Calculated properties

crystal  space group  system  functional  remark  result  experiment
Ti3CoSi8  Pm-3m  on the lattice of CoNi3Si8  revPBE  -  near-Fermi-level density of states (DOS, window half-width ≈ 0.4 eV) 0.564 states/eV per atom  -
Ga4Al4As7Sb  Pm  -1% uniaxial strain along [001]  HSE06@PBE  -  calculated minimum direct band gap 1.201 eV  -
CaMg2Bi2  #164  -  PET-OMat-S (machine-learned potential)  -  bulk modulus K 34 GPa  bulk modulus = 36 GPa (resonant ultrasound spectroscopy)
SiO2  #15  -1.5% uniaxial strain along [010]  HSE  -  calculated minimum direct band gap 7.524 eV  unstrained SiO2 (P42/mnm): optical gap = 8.75 eV (single crystal, 290 K, optical absorption threshold)
ordered In0.5Ga0.5As0.5Sb0.5  #156  +4.5% shear strain between [0001] and [1-100]  GGA-PBEsol  without LO-TO splitting  highest-frequency Γ mode without LO–TO splitting 237 1/cm  -
SrGa2ZrO6  #155  -  GGA-PBEsol  -  conduction-band effective mass 0.73 m_e  -
AgZn  #166  on the lattice of CuZn  GGA-PBEsol  -  mean NN distance 2.571 Å; average of the 12 shortest interatomic distances from the Ag site 2.600 Å  -
CoF2  P42/mnm  -3.6% biaxial strain in the (001) plane  PET-OMat-S (machine-learned potential)  -  atomic volume 11.6 Å3/atom  unstrained CoF2 (P42/mnm): volume = 11.68 Å³/atom (diffraction)